compound & symmetry & system & lab value & theory & remark & result \\
\hline
ordered Ga$_{0.75}$Al$_{0.25}$As & #6 & - & - & DFT (LDA) & - & mean electron mass 0.06 electron masses \\
tetragonal perovskite SRO & #140 & - & SrRuO3 (Pnma): volume = 12.08 Å³/atom (diffraction) & DFT-r2SCAN & - & volume 12 Å³ per atom \\
NbPtS$_{4}$ & #10 & - & - & PBE+D3(BJ) & - & volume 19 Å³ per atom \\
monoclinic ZrO2 & P21/c & +1% biaxial strain in the (001) plane & - & DFT-PBEsol & - & energy relative to the unstrained cell 2.767 meV/atom; mean in-plane stress, positive in tension 3.863 GPa \\
Au$_{2}$Ga$_{2}$Se$_{3}$Te & #156 & keeping the In$_{2}$Ga$_{2}$Se$_{3}$Te lattice & - & RPBE+D3 & - & density of states within about 0.2 eV of the Fermi level 0.538 states/eV per atom \\
HfSn$_{2}$S$_{6}$ & #12 & - & - & rev-vdW-DF2 & - & theoretical smallest direct gap 0.524 eV \\
ordered Sc$_{0.5}$Al$_{0.5}$N & #166 & - & - & DFT-PBEsol & - & static permittivity 31 \\
ordered In$_{0.5}$Ga$_{0.5}$S & - & nanosheet, uniaxial strain of -0.5% parallel to the shortest primitive vector & - & PBE0@PBE & - & ionization potential 7.2 eV \\
K$_{3}$AgCr$_{2}$O$_{8}$ & #164 & [0001]–[1-100] shear strain: +1.12% & - & PET-MAD-S 1.6 (machine-learned potential) & - & energy relative to the unstrained cell 0.081 meV/atom; shear stress 0.138 GPa \\
ordered AlSe$_{0.5}$S$_{0.5}$ & #160 & +2.4% biaxial (0001) strain at constant perpendicular cell length & - & PBE+D4 & - & theoretical band gap 1.1 eV \\
B2 ZrRu & - & - & - & DFT-r2SCAN & - & bulk modulus 193 GPa \\
CdCuO$_{2}$ & #160 & +0.5% uniaxial deformation along [0001] & - & WC & - & net moment 0.0 μB per atom \\
RbMgScN$_{2}$ & #115 & - & - & DFT-PBE & without LO-TO splitting & top optical phonon 486 cm⁻¹ \\
rhombohedral Sb & R-3m & - & - & DFT-PBE & doubtful & energy relative to the Pm-3m structure -60.96 meV/atom \\
zinc-blende CdS & F-43m & at 4 GPa & CdS (zincblende, F-43m) at ambient pressure: band gap = 2.4 eV (300 K, direct) & PBE0 & - & theoretical smallest direct gap 2.751 eV \\
ilmenite-type manganese metastannate & - & +0.75% uniaxial deformation along [1-100] & - & rigid-ion Morse (force field) & - & energy relative to the unstrained cell 0.432 meV/atom; uniaxial stress, positive in tension 1.516 GPa \\
GaBN$_{2}$ & #25 & at p = 4.5 GPa & - & r2SCAN+rVV10 & - & longest distance from N to its first shell of neighbours 1.548 Å; change in volume -7.936 % \\
HfSiO$_{4}$ (hafnium silicate) & #3 & - & - & DFT-r2SCAN & - & theoretical smallest direct gap 5.229 eV \\
ZrTi$_{2}$PtSi$_{4}$ & #6 & (001)-plane biaxial strain: -1% & - & DFT-PBEsol & - & density of states within about 0.2 eV of the Fermi level 0.554 states/eV per atom; energy relative to the unstrained cell 1.383 meV/atom; mean in-plane stress, positive in tension -1.656 GPa \\
Pd$_{6}$MoSi$_{6}$ & #191 & - & - & r2SCAN+rVV10 & - & energy of formation -0.2 eV per atom \\
Ni$_{4}$MgGe & #187 & at p = 15 GPa & - & DFT-PBEsol & - & change in volume -7.322 % \\
Co3NiSi8 & R-3m & - & - & DFT-PBE & - & lattice constant a 3.794 Å; lattice constant c 37.26 Å; density 4.936 g/cm³; mean distance to the nearest neighbour 2.303 Å; shortest distance from Co to its first shell of neighbours 2.280 Å; longest distance from Co to its first shell of neighbours 2.338 Å \\
ZrBeSi & #194 & (10-10)-plane biaxial strain: -1.5% & - & DFT-r2SCAN & - & volume 14 Å³ per atom \\
Cd$_{3}$MnAs$_{2}$I$_{2}$ & #156 & NSP calculation & - & DFT (LDA) & - & density of states within about 0.4 eV of the Fermi level 0.777 states/eV per atom; energy relative to the ferromagnetic start 1317 meV per Mn atom \\
ordered Sn$_{0.0625}$Ge$_{0.0625}$Si$_{0.875}$ & #111 & - & - & HSE06@PBE & - & theoretical smallest direct gap 0.870 eV \\
kesterite-type CZTSe & - & +2.4% biaxial (001) strain at constant perpendicular cell length & - & PBE+D3(BJ) & - & energy relative to the unstrained cell 11.38 meV/atom; mean in-plane stress, positive in tension 2.928 GPa \\
Sr$_{2}$SnZrO$_{6}$ & #225 & - & - & DFT-PBEsol & doubtful & hole mass (harmonic mean over directions) 1.206 m_e \\
MgZnGe$_{2}$O$_{6}$ & #146 & -0.8% uniaxial deformation along [11-20] & - & SevenNet-l3i5 (machine-learned potential) & - & energy relative to the unstrained cell 0.496 meV/atom; uniaxial stress, positive in tension -1.933 GPa \\
TaNb$_{2}$N$_{3}$ & #8 & +1.5% uniaxial deformation along [010] & - & DFT-PBEsol & - & longest distance from Ta to its first shell of neighbours 2.224 Å; mean transverse strain -0.346 % \\
MnFeAuAl & #216 & keeping the MnFeNiAl lattice & - & revPBE & - & net moment 1.2 μB per atom \\
BaAl$_{2}$HfO$_{6}$ & #155 & - & - & DFT-PBEsol & - & theoretical smallest direct gap 3.191 eV \\
CdHgMn2S4 & P3m1 & - & - & DFT-PBEsol & not the ground state & net moment 1.2 μB per atom \\